## strontium magnesium fluoride (SrMgF$_{4}$) [P2$_{1}$]
PBE0 results
lattice parameter a: 7.558 Å
cell parameter along the b axis: 16.916 Å
c-axis length: 7.817 Å
crystallographic angle β: 104.90 °

## TbScO3 [Pnma]
B3LYP results
lattice parameter a: 5.754 Å
cell parameter along the b axis: 8.003 Å
c-axis length: 5.477 Å
lab value: a = 5.73, b = 7.916, c = 5.464 Å (orthorhombic perovskite, Pnma setting, powder X-ray diffraction, on the paper's own axes)

## CsAg$_{5}$Te$_{3}$ [P4$_{2}$/mnm], on the r2SCAN+rVV10 structure
HISS results
theoretical minimum direct energy gap: 0.70 eV

## 2H-molybdenum diselenide
GGA-PBE results
formation energy from the elements: -0.68 eV atom⁻¹
lab value: formation enthalpy -234.4 kJ/mol (298 K, fluorine combustion calorimetry)